Calculated properties

Nb5Ir [Cmmm], at 4 GPa by DFT-PBEsol → average volume per atom 16.5 Å^3/atom
hexagonal Hg3S2Se [P6_3mc], +1% biaxial strain in the (0001) plane by DFT-PBEsol → average volume per atom 27.0 Å^3/atom
monoclinic WSSe [Pm], +1.5% uniaxial strain along [001] by GFN1-xTB (tight binding) (remark: doubtful: it relaxed to a cell whose proportions differ from the given one's by over 8%) → average volume per atom 18.1 Å^3/atom
tetragonal Ti4NO [I4_1md] by PET-OMat-S (machine-learned potential) → average volume per atom 12.4 Å^3/atom
LuAlSi2 [P-3m1] by DFT-HSE06 → average volume per atom 18.9 Å^3/atom
trigonal Ba3SrNb2O9 [P-3m1], +1.2% uniaxial strain along [11-20] by MACE-MPA-0 (machine-learned potential) → average volume per atom 16.5 Å^3/atom; vs expt.: unstrained Ba3SrNb2O9 (P63/mmc): volume 16.33 Å³/atom (diffraction)
tetragonal CoPt2Ni5 [I4/mmm], -0.75% uniaxial strain along [001] by EAM (force field) → average volume per atom 11.7 Å^3/atom
rhombohedral Mg7CuO8 [R-3m], at 5 GPa by DFT-PBEsol → average volume per atom 9.1 Å^3/atom
tetragonal Sc2FeGa4Ge2 [I4/mmm] by MACE-MPA-0 (machine-learned potential) → average volume per atom 17.5 Å^3/atom
rhombohedral CdGa4Sb4Se [R3m], +0.8% biaxial strain in the (0001) plane by DFT-PBEsol → average volume per atom 28.8 Å^3/atom
triclinic Pt3Ni2 [P-1], spins ferromagnetic by DFT-HSE06 → average volume per atom 14.0 Å^3/atom
trigonal ZrNbInC [P-3m1] by DFT-PBEsol → average volume per atom 16.6 Å^3/atom
cubic Mg2FeH6 [Fm-3m] by WC → average volume per atom 7.1 Å^3/atom; vs expt.: volume 7.38 Å³/atom (diffraction)
C18H4Cl4As4S4 [P-1], at 2 GPa by SCAN+rVV10 → average volume per atom 14.1 Å^3/atom
NbPt2Co [P4/mmm] by PET-OMat-S (machine-learned potential) → average volume per atom 14.8 Å^3/atom
Ir3AgCu2 [P3m1], -0.5% biaxial strain in the (10-10) plane by DFT-r2SCAN → average volume per atom 13.9 Å^3/atom